Computed values

crystal, symmetry, system, experimental value, functional, result
CSe2, Pnma, pressure: 8 GPa, -, HSE06+D3, lattice parameter along the a axis 8.052 Å; b-axis lattice constant 5.761 Å; lattice parameter c 5.221 Å; mass density 4.661 g/cm³; ⟨d_NN⟩ 1.682 Å; min. C–1NN distance 1.681 Å
Ga4Al2N3AsP2, R3, -, -, DFT (r2SCAN), lattice parameter along the a axis 6.072 Å; lattice parameter c 17.61 Å; mass density 4.535 g/cm³; ⟨d_NN⟩ 2.074 Å; min. Al–1NN distance 2.033 Å; maximum distance from Al to its first-shell neighbors 2.048 Å
Ag-Cu compound AgCu, P21/m, uniaxial strain ε = -0.75% along [001], unstrained AgCu (amorphous): density 9.75 g/cm³ (metallic glass), DFT (r2SCAN), lattice parameter along the a axis 6.868 Å; b-axis lattice constant 2.806 Å; lattice parameter c 6.881 Å; mass density 9.863 g/cm³; ⟨d_NN⟩ 2.579 Å; min. Cu–1NN distance 2.499 Å
HfSnO4, Pmn21, -, -, DFT (r2SCAN), lattice parameter along the a axis 3.204 Å; b-axis lattice constant 9.588 Å; lattice parameter c 4.797 Å; mass density 8.139 g/cm³; ⟨d_NN⟩ 2.067 Å; min. O–1NN distance 2.060 Å
Ta-W compound TaW4, I4/m, -, -, DFT (r2SCAN), lattice parameter along the a axis 7.139 Å; lattice parameter c 3.189 Å; mass density 18.73 g/cm³; ⟨d_NN⟩ 2.753 Å
ZrS, P4/nmm, -, "a = 3.55, c = 6.31 Å (diffraction)", DFT (r2SCAN), lattice parameter along the a axis 3.599 Å; lattice parameter c 5.560 Å; mass density 5.686 g/cm³; ⟨d_NN⟩ 2.622 Å; min. Zr–1NN distance 2.622 Å; maximum distance from Zr to its first-shell neighbors 2.870 Å
C2H9N4Te4P, Cc, -, -, r2SCAN+D3(BJ), lattice parameter along the a axis 8.070 Å; b-axis lattice constant 7.953 Å; lattice parameter c 20.66 Å; mass density 3.160 g/cm³; ⟨d_NN⟩ 1.352 Å; angle between the a and c axes of the conventional cell 91.93 degrees
RhBiSe, P213, at 3 GPa, "RhBiSe (P213) at ambient pressure: a = 6.283 Å; RhBiSe (pyrite type, P213) at ambient pressure: density 10.47 g/cm³ (298 K, ordered, X-ray density)", DFT (r2SCAN), lattice parameter along the a axis 6.290 Å; mass density 10.43 g/cm³; ⟨d_NN⟩ 2.586 Å
Ta-W-Al compound Ta3WAl12, Immm, -, -, DFT (r2SCAN), lattice parameter along the a axis 5.406 Å; b-axis lattice constant 8.435 Å; lattice parameter c 10.82 Å; mass density 7.073 g/cm³; ⟨d_NN⟩ 2.698 Å; min. Al–1NN distance 2.683 Å
ordered In0.5Ga0.5Se0.25Te0.75, R3m, (0001)-plane biaxial strain: -2.4%, -, DFT (r2SCAN), lattice parameter along the a axis 4.129 Å; lattice parameter c 42.38 Å; mass density 6.615 g/cm³; ⟨d_NN⟩ 2.926 Å; min. In–1NN distance 2.823 Å; maximum distance from In to its first-shell neighbors 3.078 Å
Sr2PbB3P3O15, C2, uniaxial strain ε = +1% along [100], -, DFT (r2SCAN), lattice parameter along the a axis 12.04 Å; b-axis lattice constant 6.860 Å; lattice parameter c 6.840 Å; mass density 4.398 g/cm³; ⟨d_NN⟩ 1.615 Å; min. B–1NN distance 1.434 Å
NaHgPS4, I-4, -, -, hybrid DFT (HSE06), lattice parameter along the a axis 6.377 Å; lattice parameter c 9.307 Å; mass density 3.359 g/cm³; ⟨d_NN⟩ 2.216 Å